When elpasolite CLYC (No. 225) is calculated with r2SCAN (remark: without LO-TO splitting), the maximum zone-center phonon frequency (no LO-TO splitting) is 281 cm⁻¹. When WMo3S4Se4 (Cm) (+4.5% uniaxial strain along [001]) is calculated with GFN1-xTB (tight binding), the directional harmonic mean hole mass ⟨1/mh*⟩⁻¹ is 1.970 m0. When WCrO4 (No. 71) (shear strain of +4.5% between the [001] and [010] directions) is calculated with PBE, the calculated band-gap energy is 0.00 eV. We ran LDA on Li2CuBi (Fm-3m) and found that its heat of formation is -0.23 eV/atom. When Sr2HfSnO6 (No. 87) is calculated with r2SCAN, the calculated direct band gap is 5.026 eV. We ran PBEsol on Al2Ga2PSb3 (Amm2) (at 1 GPa) and found that its calculated direct band gap is 0.185 eV. Measurements on Ta2O5 (Amm2) find a band gap of 4.0 eV (powder, diffuse reflectance). When tantalum pentoxide (No. 55) is calculated with PBEsol, the calculated direct band gap is 2.938 eV. When silicon carbide (No. 187) is calculated with rev-vdW-DF2, the DOS within ~0.2 eV of EF is 0.289 states/eV per atom, the average vF is 10.82 10⁵ m/s and the relative total energy (R3m phase taken as zero) is 1383 meV atom⁻¹. When Heusler FeCo2In (No. 225) (uniaxial ε_[111] = +2%, ε⊥ = 0) is calculated with PET-OMat-S (machine-learned potential), the strain energy is 4.220 meV atom⁻¹ and the applied uniaxial stress (σ > 0 for tension) is 4.895 GPa. We ran PBEsol on Tl2CdGeTe4 (No. 121) and found that its lowest optical phonon frequency at Γ (imaginary shown as negative) is -46.60 cm⁻¹. When MgZn3O4 (No. 160) is calculated with r2SCAN, the atomic volume is 11.8 Å^3/atom. We ran PBE+U on HgP2Cr2O8 (No. 70) and found that its heat of formation is -2.23 eV/atom. We ran PBE on K2VSbO6 (No. 225) (P = 9 GPa) (remark: without LO-TO splitting) and found that its maximum zone-center phonon frequency (no LO-TO splitting) is 851 cm⁻¹. We ran PET-MAD-S 1.6 (machine-learned potential) on In5P4Sb (No. 44) and found that its θD from the mean sound velocity is 260.9 K. We ran rigid-ion Morse (force field) on SnGeSi2O8 (Pmmm) and found that its Voigt–Reuss–Hill shear modulus is 133.6 GPa and its E_Hill is 345.3 GPa. Experiment gives Si (Fd-3m) a band gap of 1.11 eV (cubic). We ran LDA on silicon and found that its calculated band-gap energy is 0.48 eV. We ran PBE on PbRuO3 (No. 221) and found that its atomic volume is 12.7 Å^3/atom. When In4Se3S (No. 156) is calculated with PET-MAD-S 1.6+D3(BJ) (machine-learned potential), the atomic volume is 28.6 Å^3/atom. When Mg4ZrN4 (No. 215) ((001) biaxial strain, ε = +1.5%) is calculated with PBE, the atomic volume is 13.7 Å^3/atom. When tiemannite (mercury selenide) ((111) biaxial strain, ε = -1.2%) is calculated with MACE-MPA-0 (machine-learned potential), the lowest optical phonon frequency at Γ (imaginary shown as negative) is 106.6 cm⁻¹. Experiment gives SnS0.8Se0.2 (alloy, orthorhombic, Pnma) a smallest direct gap of 1.2 eV (film, UV-Vis transmission). When Sn5S4Se (No. 71) is calculated with HSE06@PBE (remark: doubtful: the step to a band edge, which was taken from another method's bands, may not hold here), the calculated direct band gap is 0.268 eV. When Li2SnN2 (No. 164) (shear strain of +2.25% between the [0001] and [1-100] directions) is calculated with PBE0, the calculated direct band gap is 4.144 eV. As measured, PtSi (Pnma) has a = 5.93 Å (oP8, on the paper's own axes) and a density of 12.4 g/cm³ (MnP type). When orthorhombic PtSi (Pnma) is calculated with PBE, the lattice constant a is 5.654 Å, the unit-cell parameter b is 3.630 Å, the lattice parameter c is 5.996 Å, the ρ_calc is 12.04 g/cm3, the average nearest-neighbor distance is 2.437 Å and the minimum Pt–neighbor distance d_min is 2.437 Å. When InScO3 (No. 161) is calculated with PBE (remark: without LO-TO splitting), the maximum zone-center phonon frequency (no LO-TO splitting) is 606 cm⁻¹. When ScInSi2O7 (No. 5) ((001) biaxial strain, ε = +2%) is calculated with PBEsol, the calculated direct band gap is 3.423 eV. Measurements on Cu (Fm-3m) find a C44 of 75.39 GPa (single crystal, 300 K). We ran PBE on copper and found that its elastic stiffness coefficient c44 is 78.19 GPa. We ran PBE on TaGaP (No. 189) (+0.5% strain applied along the [0001] axis) and found that its DOS within ~0.2 eV of EF is 0.469 states/eV per atom, its strain energy is 0.138 meV atom⁻¹ and its applied uniaxial stress (σ > 0 for tension) is 0.549 GPa. We ran PW91 on an atomically thin sheet of tin selenide and found that its ionization potential (IP) is 4.45 eV. We ran MACE-MPA-0+D3(BJ) (machine-learned potential) on Sc2InAlO6 (No. 146) (R3-ordered, unlike-pair fraction 77%) and found that its energy relative to the R3 ordering with 54% unlike pairs is 9.529 meV atom⁻¹. We ran PBE on InGaNSb (No. 160) and found that its atomic volume is 22.5 Å^3/atom. Measurements on ZnTe (F-43m) find a formation enthalpy of -30 kcal/mol, or -0.65 eV/atom (298 K). We ran PBEsol on ZnTe (P6422) and found that its heat of formation is -0.27 eV/atom. When SnSi3C2Ge2 (No. 8) ((001) biaxial strain, ε = -0.5%) is calculated with PBE, the calculated band-gap energy is 0.00 eV.